First-principles data

## wurtzite indium arsenide (space group P63mc, no. 186)
GGA-PBE results
density: 5.344 g/cm³
mean distance to the nearest neighbour: 2.673 Å
lattice constant a: 4.360 Å
lattice constant c: 7.163 Å
mean distance from the As site to its 4 nearest neighbours: 2.675 Å
experimental value: a = 4.274 Å (wurtzite); InAs (phase not stated): density = 5.67 g/cm³ (single crystal, 4 K)

## potassium lanthanum hafnium oxide KLaHf2O6 (space group P4/mmm, no. 123)
MACE-MPA-0 (machine-learned potential) results
shear modulus (Hill average): 89.50 GPa
Young's modulus (Hill average): 228.9 GPa
elastic constant C11: 311.1 GPa
elastic constant C12: 84.91 GPa
elastic constant C13: 105.3 GPa
elastic constant C33: 342.9 GPa

## SrAs2O6 (space group P-31m, no. 162)
HSE06@PBE results
computed band gap: 5.27 eV

## Cu3In2GaSe6 (space group P-4m2), -0.5% biaxial strain in the (001) plane
PBE0 results
computed band gap: 1.50 eV

## Pb2SSe (space group P4/nmm, no. 129)
r²SCAN results
lattice constant a: 4.298 Å
lattice constant c: 12.18 Å
density: 7.759 g/cm³
mean distance to the nearest neighbour: 2.992 Å
shortest distance from Pb to its first shell of neighbours: 2.961 Å
longest distance from Pb to its first shell of neighbours: 3.120 Å

## PdHg2Zn intermetallic (space group Pmm2, no. 25)
GGA-PBEsol results
density: 13.66 g/cm³
mean distance to the nearest neighbour: 2.768 Å
lattice constant a: 3.137 Å
lattice constant b: 4.486 Å
lattice constant c: 4.948 Å
mean distance from the Hg site to its 12 nearest neighbours: 2.930 Å

## BaCO3 (barium carbonate) (space group R32, no. 155)
MACE-MPA-0 (machine-learned potential) results
volume: 17.6 Å³ per atom
experimental value: BaCO3 (Pnma): volume = 15.23 Å³/atom (298 K, diffraction)

## antiperovskite Mn3GaC, at the lattice parameters of Mn3AlC
GGA-PBEsol results
density of states within about 0.2 eV of the Fermi level: 0.725 states/eV per atom
spin polarisation near the Fermi level: -38.04 %
largest spin moment on one atom: 1.332 μB
experimental value: unstrained Mn3GaC (Pm-3m): ordered moment = 1.54 μB (powder, for Mn, 150 K, neutron diffraction)

## GeF2 (germanium difluoride) (space group P212121, no. 19)
HSE06@PBE results
computed smallest direct gap: 5.519 eV

## GeZr3O8 (space group Amm2, no. 38)
GGA-PBE results
density: 5.764 g/cm³
mean distance to the nearest neighbour: 1.970 Å
lattice constant a: 3.632 Å
lattice constant b: 6.930 Å
lattice constant c: 10.86 Å
mean distance from the Ge site to its 4 nearest neighbours: 1.913 Å

## BaHg2Si2Se7 (space group Pc, no. 7), (001) biaxial strain, ε = +1%
GGA-PBEsol results
longest distance from Hg to its first shell of neighbours: 2.668 Å
strain normal to the (001) plane: -0.998 %

## lead zirconium hafnium oxide Pb2ZrHfO6 (space group R3m, no. 160)
HSE06@PBE results
computed smallest direct gap: 4.096 eV

## hafnium zirconium vanadium sulfide HfZrVS6 (space group P3m1, no. 156)
r²SCAN results
magnetic moment: 0.20 μB per atom

## MoReS2Se2, freestanding sheet
LDA+SOC results
work function: 4.61 eV

## molybdenum rhenium telluride MoReTe4 (space group R3m, no. 160)
rev-vdW-DF2 results
computed band gap: 0.00 eV

## ZrSiO4 (zirconium silicate) (space group P2/c, no. 13), P = 6 GPa
r2SCAN+SOC results
computed band gap: 3.96 eV
experimental value: ZrSiO4 (body-centred tetragonal, I41/amd) at ambient pressure: band gap = 6.5 eV (approximate)

## SnPt2S2Te3Se, sheet, -1.2% uniaxial strain along a shortest lattice vector
r²SCAN results
energy relative to the unstrained cell: 1.375 meV/atom
uniaxial stress, positive in tension: -0.849 N/m

## Cd3PbS2Se2 (space group Pm, no. 6)
HSE06@PBE results
computed smallest direct gap: 2.099 eV

## tantalum niobium oxide TaNbO5 (space group Pmc21, no. 26), -2.25% biaxial (001) strain at constant perpendicular cell length
r²SCAN results
remark: doubtful: a control may not isolate what it is meant to, or may not be quite as described
electron effective mass: 0.77 electron masses

## Li2FeO2 (space group P-3m1)
MACE-MPA-0 (machine-learned potential) results
remark: without LO-TO splitting
highest zone-center phonon: 545 cm⁻¹

## zinc blende SnGe
PET-MAD-S 1.6 (machine-learned potential) results
remark: without LO-TO splitting
highest zone-center phonon: 227 cm⁻¹

## HfGeSi2O8 (space group I-4m2, no. 119), (110) biaxial strain, ε = +2%
HSE06@PBE results
computed band gap: 2.97 eV

## Au6GaAlF12 (space group R-3m), at 5 GPa
GGA-PBEsol results
remark: doubtful: the gap is so narrow that the bands may be crossed or inverted
computed smallest direct gap: 0.069 eV

## Sr2NCl (strontium nitride chloride) (space group R-3m, no. 166)
SevenNet-0 (machine-learned potential) results
volume: 23.6 Å³ per atom
experimental value: volume = 22.81 Å³/atom (diffraction)

## Li2SbNbO6 (space group R-3, no. 148)
HSE06@PBE results
computed band gap: 4.74 eV

## Cd4SbB3O10 (space group Cm, no. 8)
PBE+D4 results
remark: doubtful: it includes the strain energy of another functional's geometry
formation energy: -1.73 eV per atom

## LuMn6Sn6 intermetallic (space group P6/mmm, no. 191), at the lattice parameters of LuRe6Sn6
GGA-PBE results
computed band gap: 0.00 eV

## zinc-blende CdTe (space group F-43m)
HSE06@PBE results
computed band gap: 1.44 eV
experimental value: band gap = 1.56 eV (0 K)

## TaSSe (space group P63mc, no. 186), at the lattice parameters of ReSSe
PBE+D3(BJ) results
mean distance to the nearest neighbour: 2.470 Å
mean distance from the Ta site to its 6 nearest neighbours: 2.494 Å

## hafnium titanium nitride HfTiN (space group Pmn21, no. 31)
GGA-PBEsol results
formation energy: -1.41 eV per atom

## magnesium zinc oxide MgZnO2 (space group P3m1, no. 156), (0001) biaxial strain, ε = -1.5%
LDA results
lowest optical phonon at the zone centre (negative if imaginary): 122.6 cm⁻¹
mean electronic relative permittivity: 3.734
long-wavelength refractive index (mean over directions): 1.932

## HfTiO4 (space group P2/c)
HSE results
computed band gap: 4.75 eV
experimental value: HfTiO4 (orthorhombic, Pbcn): optical gap = 3.42 eV (film, annealed, indirect allowed transition, XPS Hf:Ti 0.38:0.62, optical absorption)